DFT results

Compound, Space group, Case, Theory, Remark, Result, experiment
hexagonal RuCuGa₆, P6̄m2, -, PBEsol, -, ΔEf -0.1 eV per atom, -
monoclinic ordered Sn₀.₂₅Ge₀.₇₅Se₀.₇₅Te₀.₂₅, Pm, under uniaxial strain of -0.75% in the [010] direction, rev-vdW-DF2, -, V/N 26 Å^3/atom, -
rhombohedral GeBi₂Te₄, R3̄m, -, RPBE, -, computed band-gap energy 0.0 eV, band gap = 0.18 eV
MgCdS2, R3m, "+3% biaxial strain in the (10-10) plane, other dimensions held", GLLB-SC, -, computed band-gap energy 3.3 eV, -
tetragonal TiTaCo₆, P4/mmm, "+4.5% biaxial strain parallel to (100), zero out-of-plane strain", PBEsol, doubtful, magnetic moment 0.6 Bohr magnetons per atom, -
TaWSe4, C2/m, +3% biaxial strain in the (100) plane, PBE+D3(BJ), -, V/N 22 Å^3/atom, -
trigonal ordered Cd₀.₂₅Mg₀.₇₅S₀.₇₅Te₀.₂₅, P3m1, -, PBEsol, -, B0 51 GPa, -
monoclinic HfNb₂MoN₄, P2/m, "(001) biaxial strain, ε = +3%", PBEsol, -, V/N 11 Å^3/atom, -
cubic BeO (beryllium oxide), Fm3̄m, -, PBE0, -, computed Eg^dir 11.08 eV, BeO (P63mc): band gap = 10.6 eV
hexagonal InS (indium monosulfide), P6₃mc, -, r2SCAN, -, crystal density 4.410 g/cm^3; ⟨dNN⟩ 2.639 Å; unit-cell parameter a 3.945 Å; c lattice constant 8.207 Å; shortest interatomic distance involving In 2.639 Å, InS (Pnnm): density = 5.18 g/cm³
rocksalt calcium sulfide, -, -, PBE, -, unit-cell parameter a 5.716 Å; crystal density 2.565 g/cm^3; ⟨dNN⟩ 2.858 Å, "a = 5.697 Å, density = 2.59 g/cm³ (oldhamite, cubic)"
trigonal ordered Cd₀.₅Zn₀.₅S₀.₅Se₀.₅, P3m1, "+3% biaxial strain parallel to (112̄0), zero out-of-plane strain", PBEsol, -, computed band-gap energy 0.4 eV, "Cd0.5Zn0.5S0.5Se0.5 (wurtzite, P63mc): band gap = 2.43 eV (film, 300 K, optical transmission)"
tetragonal Hf₄TaC₅, I4/mmm, -, MACE-MPA-0 (machine-learned potential), without LO-TO splitting, highest phonon wavenumber at q = 0 (without LO–TO splitting) 639 cm⁻¹, -
trigonal ordered In₀.₅Ga₀.₅N, P3m1, "(112̄0) biaxial strain, ε = +3%", PET-OMAD-S (machine-learned potential), -, V/N 14 Å^3/atom, -
hexagonal ZnLa₂P₂Te, P6̄m2, -, PET-OMat-S (machine-learned potential), -, elastic tensor component C44 0.54 GPa, -
NbVCN, Pmm2, -, PET-OMat-S (machine-learned potential), -, frequency of the lowest Γ-point optical mode (negative values denote imaginary frequencies) 216.7 cm⁻¹, -
orthorhombic ZnSnO₂, Pmm2, -, LDA, doubtful: it includes the strain energy of another functional's geometry, ΔEf -1.3 eV per atom, -
GdCo5, P6/mmm, -1.5% uniaxial strain along [0001], LAK, -, electronic density of states near the Fermi level (within about 0.2 eV) 1.165 states/eV per atom; DOS spin polarization near EF -68.77 %; maximum site-projected spin moment 6.524 μ_B, -
ordered Mg₀.₅Cd₀.₅Cl₂, -, "nanosheet, keeping the MgZnCl₄ lattice", PBEsol, -, E_vac − E_CBM 3.6 eV, -
trigonal ordered In₀.₂₅Ga₀.₇₅Te, P3m1, -, PBE+D3(BJ), -, computed band-gap energy 0.0 eV, -
Bi₃SbSe₂Te₄, -, "nanosheet, isotropic in-plane strain of +0.75%", PBE0@PBE, -, computed band-gap energy 1.9 eV, -
C11b niobium disilicide, -, -, PBE, -, electronic density of states near the Fermi level (within about 0.2 eV) 0.325 states/eV per atom; Fermi-surface average of vF 6.582 10⁵ m/s, -
ZrTaSe2Te2, P2/m, -, PBEsol, -, crystal density 7.580 g/cm^3; ⟨dNN⟩ 2.677 Å; unit-cell parameter a 6.338 Å; lattice parameter b 3.608 Å; c lattice constant 6.568 Å; lattice parameter β (conventional cell) 91.71 degrees, -
EuGe2-type calcium disilicide, -, -, PBEsol, without LO-TO splitting, highest phonon wavenumber at q = 0 (without LO–TO splitting) 434 cm⁻¹, "CaSi2 (layered Zintl phase, R-3m): highest zone-centre phonon = 415 cm⁻¹ (powder, Raman spectroscopy)"
trigonal LuY₂Ni₃Sb₃, P3m1, under uniaxial strain of +1% in the [112̄0] direction, PBE, -, avg. transverse strain εT -0.249 %, -
monoclinic hafnia, P2₁/c, "(001) biaxial strain, ε = +1.5%", PBEsol, -, maximum distance from Hf to its first-shell neighbors 2.244 Å; out-of-plane strain normal to (001) -1.309 %, -
Al2SeS, R3m, -, PBE+D3(BJ), -, harmonic average of the effective mass of holes over crystal directions 0.512 m0, -
VHfCN, P4/mmm, -2% biaxial strain in the (001) plane, PBE, -, out-of-plane strain normal to (001) 0.650 %, -
Nb2Mo2Se5Te3, Pm, -1.6% uniaxial strain along [001], PBE+D3(BJ), -, maximum distance from Mo to its first-shell neighbors 2.721 Å; avg. transverse strain εT 0.245 %, -
tetragonal TaAs (tantalum arsenide), I4₁md, -, r2SCAN+SOC, -, Voigt–Reuss–Hill shear modulus 101.8 GPa; Hill-averaged Young's modulus 258.2 GPa; elastic tensor component C11 310.7 GPa; elastic tensor component C12 155.7 GPa; elastic tensor component C13 124.9 GPa; elastic tensor component C33 258.3 GPa, -
tetragonal TaWGe₂, P4/mmm, -, PBE, -, crystal density 11.99 g/cm^3; ⟨dNN⟩ 2.601 Å; unit-cell parameter a 3.684 Å; c lattice constant 5.203 Å; mean bond length between the Ge site and its 6 nearest neighbours 2.604 Å, -
Si5C, I-4m2, -1% uniaxial strain along [001], r2SCAN, -, electronic density of states near the Fermi level (within about 0.2 eV) 0.031 states/eV per atom, -